Simulation summary

rhombohedral BiFeO3 (#161) ([0001]–[11-20] shear strain: +3.6%) was studied in GGA-PBEsol, where its magnetization M equals 0.0 μB/atom. In the lab, BiFeO3 (perovskite) shows a saturation moment per atom of 0.01 μB (in a saturating field, 5 K, weak ferromagnetism of canted antiferromagnet, epitaxial film, SQUID magnetometry).
Within GGA-PBEsol, MnAlBSnO6 (#146) (fixed HgAlBSnO6 cell) (remark: doubtful: a control may not isolate what it is meant to, or may not be quite as described) is found to have an effective mass of electrons of 0.36 m_0.
CrIr3 (#221) ([110]–[001] shear strain: +2.25%) was studied in DFT-LDA, where its calculated band gap E_g equals 0.0 eV.
ordered Ge1.5Si1.5C2 (#44) ([010]–[100] shear strain: +1.5%) was studied in OFR2, where its reflectance R at λ = 589 nm equals 22.55 %, its index of refraction n for 589 nm light equals 2.754, its imaginary refractive index (589 nm) equals 0.361, its index of refraction n for 193 nm light equals 2.478 and its imaginary refractive index (193 nm) equals 2.822.
Within MVS, Ni2AuZn (#123) (at a pressure of 2.5 GPa) is found to have a density of states N(E) averaged over approximately E_F ± 0.2 eV of 0.822 states/eV per atom, an average electron speed at the Fermi level of 2.968 10⁵ m/s, a near-E_F spin polarization of -73.67 % and a maximum local spin moment of 0.355 μB.
Ca2LaIr (Cmcm) was studied in rVV10+U, where its density of states N(E) averaged over approximately E_F ± 0.2 eV equals 0.594 states/eV per atom.
ordered Sn0.25Si0.75 (#115) was studied in GW (G₀W₀@PBE), where its calculated band gap E_g equals 0.7 eV.
Within GGA-PBEsol, brownmillerite Ba2In2O5 (uniaxial strain ε = +2% along [010]) is found to have an average volume per atom of 17 A^3/atom. Measurements on unstrained Ba2In2O5 (Ima2) find a volume of 16.97 Å³/atom (diffraction).
Li3Sn (#225) was studied in r2SCAN meta-GGA, where its density of states N(E) averaged over approximately E_F ± 0.2 eV equals 0.313 states/eV per atom and its average electron speed at the Fermi level equals 8.458 10⁵ m/s.
BaCu2O3 (#65) was studied in r2SCAN meta-GGA, where its E_form equals -1.5 eV per atom.
CoAl3 (#194) (uniaxial strain ε = +0.75% along [0001]) was studied in MEAM (force field), where its strain energy E_s equals 0.437 meV per atom and its σ (uniaxial, tension positive) equals 1.312 GPa.
Within r²SCAN+rVV10, FePS4 (C2/m) is found to have an average volume per atom of 17 A^3/atom.